{"formula": "InCdScO4(11-20) surface", "sg": "R3m, No. 160", "case": "6.8-Å-thick slab", "xc": "PBE0", "calculated band gap [eV]": 3.88}
{"formula": "Nb2InScS4Se4", "sg": "Cm, No. 8", "case": "sheet, layer number N = 1", "xc": "r²SCAN+rVV10", "calculated band gap [eV]": 0.00}
{"formula": "GeSn3Si2N8", "sg": "Pm, No. 6", "xc": "PW91", "calculated band gap [eV]": 1.14}
{"formula": "Cd2SSe(11-20) surface", "sg": "P3m1, No. 156", "case": "6.3-Å-thick slab", "xc": "HSE06@PBE", "calculated band gap [eV]": 2.74}
{"formula": "Sc2YLaO6", "sg": "I-42m, No. 121", "xc": "LAK", "calculated band gap [eV]": 3.81}
{"formula": "AlGaCu2O4(10-10) surface", "sg": "P-3m1, No. 164", "case": "5.0-Å-thick slab", "xc": "GGA-PBEsol", "calculated band gap [eV]": 1.04, "measured": "bulk CuAl0.5Ga0.5O2 (alloy, R-3m): band gap = 2.84 eV (optical absorption)"}
{"formula": "Cd2Zn2S3Se", "sg": "Cm, No. 8", "xc": "optB88-vdW", "calculated band gap [eV]": 0.89}
{"formula": "Ag2Y3", "case": "(100) film, approximately 8 Å thick, with Au on the outermost Ag sites", "xc": "GGA-PBE", "calculated band gap [eV]": 0.00}
{"formula": "In3P2As", "sg": "Imm2, No. 44", "xc": "mBJ", "calculated band gap [eV]": 1.16}
{"formula": "ScBiSb2Te6", "sg": "Cm", "case": "sheet, 3 layers", "xc": "HSE06 hybrid DFT", "calculated band gap [eV]": 0.28}
{"formula": "TiSiC2", "sg": "P3m1, No. 156", "xc": "DFT-LDA", "calculated band gap [eV]": 1.00}
{"formula": "ellisite (Tl3AsS3)", "xc": "PBE0", "calculated band gap [eV]": 2.23}
{"formula": "LiNaSiH6", "sg": "F-43m, No. 216", "xc": "r2SCAN meta-GGA", "calculated band gap [eV]": 2.23}
{"formula": "alpha-Sn(001) surface", "case": "hydrogen-terminated film, 8.2 Å thick", "xc": "GGA-PBEsol", "calculated band gap [eV]": 0.93, "measured": "bulk Sn (α, Fd-3m): band gap = 0.0 eV (300 K)"}
{"formula": "AlInO3", "sg": "Cm, No. 8", "xc": "HSE06@PBE", "calculated band gap [eV]": 3.43}
{"formula": "Sc2InN3", "sg": "P3m1, No. 156", "xc": "GGA-PBE", "calculated band gap [eV]": 1.89}
{"formula": "Bi2Sb2Se3Te3", "sg": "Cm", "xc": "vdW-DF-C09", "calculated band gap [eV]": 0.23}
{"formula": "Ni2MgP(100) surface", "sg": "Pnma, No. 62", "case": "6.4-Å-thick slab", "xc": "r2SCAN meta-GGA", "calculated band gap [eV]": 0.00}
{"formula": "In", "sg": "I4/mmm", "case": "(101) surface, 16.2 Å film", "xc": "GGA-PBEsol", "calculated band gap [eV]": 0.00, "measured": "bulk In (I4/mmm): band gap = 0 eV (a metal, no gap)"}
{"formula": "Cs2GeCl6", "case": "(111) film, approximately 11 Å thick, with Ag on the outermost Cs sites", "xc": "HSE06 hybrid DFT", "calculated band gap [eV]": 2.84}
{"formula": "β-Ge3N4", "xc": "r2SCAN meta-GGA", "calculated band gap [eV]": 2.51}
{"formula": "AlF3", "sg": "Pm-3m, No. 221", "xc": "HSE06@PBE", "calculated band gap [eV]": 10.08, "measured": "AlF3 (R-3c): band gap = 11.0 eV (approximate value)"}
{"formula": "stolzite (WPbO4)", "case": "(001)-oriented surface, 11.9-Å-thick slab", "xc": "GGA-PBEsol", "calculated band gap [eV]": 3.03, "measured": "bulk WPbO4 (I41/a): band gap = 4.7 eV (thermoluminescence and photocurrent)"}
{"formula": "Ge5Sn(11-20) surface", "sg": "P3m1, No. 156", "case": "hydrogen-terminated film, 6.2 Å thick", "xc": "GGA-PBEsol", "calculated band gap [eV]": 1.03}
{"formula": "Ge3Si", "sg": "P3m1", "xc": "AM05", "calculated band gap [eV]": 0.00}
{"formula": "CdI2-type MgBr2", "sg": "P-3m1", "xc": "PBE0@PBE", "calculated band gap [eV]": 6.30, "measured": "band gap = 8.2 eV"}
{"formula": "BiSrBaCl", "sg": "P4/mmm, No. 123", "xc": "HSE06 hybrid DFT", "remark": "doubtful: the step to a band edge, which was taken from another method's bands, may not hold here", "calculated band gap [eV]": 0.00}
{"formula": "tetragonal ZrOS", "xc": "PBE0", "calculated band gap [eV]": 2.36}
{"formula": "tetragonal SnBaF4", "case": "sheet, N = 2 layers", "xc": "HSE06 hybrid DFT", "remark": "doubtful: the step to a band edge, which was taken from another method's bands, may not hold here", "calculated band gap [eV]": 4.37}
{"formula": "Zr4HfN5", "sg": "I4/m, No. 87", "xc": "vdW-DF-C09", "calculated band gap [eV]": 0.00}
{"formula": "SnSSe", "sg": "Cm, No. 8", "case": "sheet, layer number N = 1", "xc": "rev-vdW-DF2", "calculated band gap [eV]": 0.89, "measured": "SnSSe (alloy, P-3m1): band gap = 1.59 eV (nanostructure, diffuse reflectance)"}
{"formula": "Si3C2Ge(100) surface", "sg": "Imm2, No. 44", "case": "6.2-Å-thick slab", "xc": "GGA-PBEsol", "calculated band gap [eV]": 0.40}